DFT results

compound & symmetry & case & theory & result & experimental value \\
\hline
Zr2Ge2PCl & P4mm & - & DFT (PBE) & unit-cell parameter a 3.694 Å; length of lattice vector c 8.101 Å & - \\
monoclinic Nb6C5 & C2/m & - & DFT (PBE) & unit-cell parameter a 5.495 Å; cell parameter along the b axis 9.491 Å; length of lattice vector c 5.481 Å; mass density 7.618 g/cm3; mean distance to the closest neighbouring atom 2.147 Å; interaxial angle β in the conventional cell 109.7 degrees & a = 5.447, b = 9.435, c = 5.447 Å (diffraction, on the paper's own axes) \\
InGa3Se4 & P21/m & In-site Sn, 1 in 4 & PBE+D3(BJ) & unit-cell parameter a 6.690 Å; cell parameter along the b axis 3.835 Å; length of lattice vector c 16.13 Å; ⟨d⟩ from the doped site to its 4 NNs 2.697 Å; relative change in volume per atom 0.482 % & - \\
Nb & - & substitutional W atom, 1 in 32 & r2SCAN meta-GGA & unit-cell parameter a 3.298 Å; ⟨d⟩ from the doped site to its 8 NNs 2.818 Å; relative change in volume per atom -0.428 % & - \\
Cd6S5Se & Cm & - & r2SCAN meta-GGA & unit-cell parameter a 21.80 Å; cell parameter along the b axis 4.196 Å; length of lattice vector c 6.825 Å; interaxial angle β in the conventional cell 90.02 degrees & - \\
InAlN2 & P3m1 & Al-site Cd (site 1 of 3), 1 in 9 & DFT (PBE) & unit-cell parameter a 3.370 Å; length of lattice vector c 16.55 Å; ⟨d⟩ from the doped site to its 4 NNs 2.287 Å; relative change in volume per atom 2.207 % & - \\
Ga2AsBr & R3m & S substituting for Br, under -0.5% of biaxial strain in the (0001) plane (on the ordered crystal's own axes), 25% S & rev-vdW-DF2 & unit-cell parameter a 4.024 Å; length of lattice vector c 22.97 Å; ⟨d⟩ from the doped site to its 3 NNs 2.434 Å; relative change in volume per atom -4.373 % & - \\
Ge3C & P3m1 & - & DFT (PBEsol) & unit-cell parameter a 3.602 Å; length of lattice vector c 12.21 Å & - \\
Co4GeSi3 & R3 & Zn substituting for Co (next to 6 Co, 1 Ge and 6 Si), 1 in 16 & r2SCAN meta-GGA & unit-cell parameter a 6.284 Å; length of lattice vector c 7.781 Å; ⟨d⟩ from the doped site to its 13 NNs 2.594 Å; relative change in volume per atom 1.837 % & - \\
SiGe5N8 & Pm & N-site O (site 5 of 8), 6.25% O & r2SCAN meta-GGA & unit-cell parameter a 8.008 Å; cell parameter along the b axis 3.070 Å; length of lattice vector c 8.022 Å; ⟨d⟩ from the doped site to its 3 NNs 1.891 Å; relative change in volume per atom 1.660 % & - \\
Y2ScGaN4 & R-3m & Y-site Ca, 25% Ca & r2SCAN meta-GGA & unit-cell parameter a 3.307 Å; length of lattice vector c 31.78 Å; ⟨d⟩ from the doped site to its 6 NNs 2.473 Å; relative change in volume per atom 0.266 % & - \\
Ni3Cu3Sb2 & P-4m2 & - & DFT (PBEsol) & unit-cell parameter a 3.737 Å; length of lattice vector c 7.547 Å & - \\